Calculated properties

wurtzite-stannite HgCu2GeS4 in Pmn2_1, orthorhombic; SevenNet-l3i5 (machine-learned potential); volume per atom 20.5 Å^3/atom [measured: HgCu2GeS4 (I-42m): volume = 19.84 Å³/atom (diffraction)]
tetragonal OsMn7 in I4/mmm, tetragonal; GGA-PBEsol; density 10.71 g/cm3; mean nearest-neighbour distance 2.456 Å; a-axis lattice constant 3.572 Å; lattice parameter c 13.97 Å; Os-site bond length averaged over the 12 nearest neighbours 2.540 Å
tetragonal NiMn3Y2Si4 in P-4m2, tetragonal; GGA-PBEsol (remark: without LO-TO splitting); highest phonon wavenumber at q = 0 (without LO–TO splitting) 431 cm-1
tetragonal TiHf4BN4 in I4/m, tetragonal; GGA-PBEsol; average DOS within approximately ±0.2 eV of the Fermi level 0.285 states/eV per atom
hexagonal AlHf4C3 in P6_3/mmc, hexagonal; DFT-LDA (remark: doubtful: it includes the strain energy of another functional's geometry); formation energy -0.89 eV/atom
C28H12F4N4O2S2 in P-1, at 3 GPa; HSE06+D3 (remark: doubtful); conduction-band effective mass 1.41 m0
Mg2Zn3Se4Te in Imm2; r²SCAN; conduction-band effective mass 0.16 m0
tetragonal Pt10Mn2AsP in I4/mmm, tetragonal, spin-unpolarized; r²SCAN; a-axis lattice constant 5.487 Å; lattice parameter c 14.04 Å; density 17.02 g/cm3; mean nearest-neighbour distance 2.555 Å
tetragonal GaNi5Ti4 in P4/mmm, tetragonal; PET-OMat-S (machine-learned potential); single-crystal elastic constant C44 48.67 GPa; Poisson's ratio (Hill) 0.398; longitudinal wave velocity of the polycrystalline aggregate 5.355 km s⁻¹; aggregate shear-wave velocity VS 2.205 km s⁻¹; Debye temperature ΘD from the average sound velocity 313.1 K
TiPtO4 in Immm; GGA-PBEsol; relative energy vs. P2/m ordering 13.46 meV atom⁻¹
orthorhombic Zr2LaKO6 in Amm2, orthorhombic; GGA-PBEsol; volume per atom 14.0 Å^3/atom
Cr2N in Pbcn; r²SCAN; theoretical E_gap 0.00 eV [measured: Cr2N (P-31m): band gap = 0 eV (metallic, no gap)]
rhombohedral GaInPSb in R3m, rhombohedral; r²SCAN; formation energy -0.18 eV/atom
tetragonal Cu2Ni9Fe in P4/mmm, tetragonal; GGA-PBEsol; volume per atom 10.6 Å^3/atom
orthorhombic Cu6Co3TiZr2 in Fmmm, orthorhombic, ε_biax = +1.6% in the (001) plane; r²SCAN; maximum first-shell bond length around titanium 2.726 Å; strain along the (001) plane normal -1.541 %
UCoSb in F-43m; DFT-LDA (remark: doubtful: the cell isn't fully relaxed); net spin moment 0.60 μ_B/atom